{"formula": "Ni₃MgB₂", "sg": "P6₂22", "xc": "r²SCAN", "atomic volume [Å³/atom]": 9.8}
{"formula": "Sn₂MgF₉", "sg": "P1̄", "xc": "r²SCAN", "self-trapping energy of the hole polaron [eV]": 1.34, "energy of the self-trapped hole level above the valence band maximum [eV]": 2.71}
{"formula": "Al₂CdS₄", "sg": "I4̄2m", "xc": "HSE", "calculated electronic band gap [eV]": 3.68, "experiment": "Al2CdS4 (I-4): band gap = 3.82 eV (single crystal, 295 K, transmittance and reflectance)"}
{"formula": "AlAuPt₂", "sg": "P4/mbm", "xc": "r²SCAN", "shear modulus G [GPa]": 82, "E-modulus [GPa]": 216}
{"formula": "Ba3Hg(PF6)8", "sg": "Amm2", "case": "(013) surface", "xc": "r²SCAN", "remark": "perhaps lowered by a distortion", "surface energy [J m⁻²]": 0.20}
{"formula": "Nb₆Zr₇N₁₅", "sg": "C2/m", "xc": "r²SCAN", "calculated electronic band gap [eV]": 0.00}
{"formula": "Mg2As2O7", "sg": "C2", "case": "(010) surface", "xc": "r²SCAN", "surface energy [J m⁻²]": 0.93}
{"formula": "TaW", "sg": "Cmmm", "xc": "r²SCAN", "shear modulus G [GPa]": 77, "E-modulus [GPa]": 209}